Calculated properties

With r2SCAN+D3(BJ), we obtain for zinc-blende ZnS ((001) biaxial strain, ε = +0.8%) a volume of 19.4 Å³/atom. Measurements on unstrained ZnS (F-43m) find a volume of 19.78 Å³/atom (diffraction).
With PET-OMAD-S (machine-learned potential), we obtain for Pb4TeSe3 [Pm-3m] a volume of 29.8 Å³/atom.
With LDA, we obtain for Al₃BN₂P₂ [P-4m2, No. 115] (+2.4% [001] uniaxial strain) a volume of 12.7 Å³/atom.
Calculations on hcp Re ((10-10) biaxial strain, ε = -3%) with PBEsol yield a volume of 14.1 Å³/atom. In experiments on unstrained Re (P63/mmc), the volume is 14.71 Å³/atom (diffraction).
Calculations on half-Heusler CdLiN [F-43m, No. 216] with r2SCAN+D3(BJ) yield a volume of 12.4 Å³/atom.
Calculations on AlAs (P = 8 GPa) with GFN1-xTB (tight binding) yield a volume of 19.8 Å³/atom. Experiment gives AlAs (F-43m) at ambient pressure a volume of 22.67 Å³/atom (diffraction).
With PBEsol, we obtain for Be₂CaP₂ [P-3m1, No. 164] a volume of 15.6 Å³/atom.
Calculations on AlB2-type NbB₂ with PBE yield a volume of 9.3 Å³/atom.
With r²SCAN, we obtain for rutile IrO₂ a volume of 10.6 Å³/atom. As measured, IrO2 (P42/mnm) has a volume of 10.68 Å³/atom (diffraction).
Calculations on VZr₂B₆ [R-3m, No. 166] with PET-OMAD-S (machine-learned potential) yield a volume of 9.3 Å³/atom.
Calculations on Li₂KSb [Fm-3m, No. 225] with LDA yield a volume of 21.4 Å³/atom.
With PBEsol, we obtain for diamond-cubic Ge [Fd-3m] a volume of 22.8 Å³/atom. When Ge (Fd-3m) is measured, the volume is 22.64 Å³/atom (298 K, diffraction).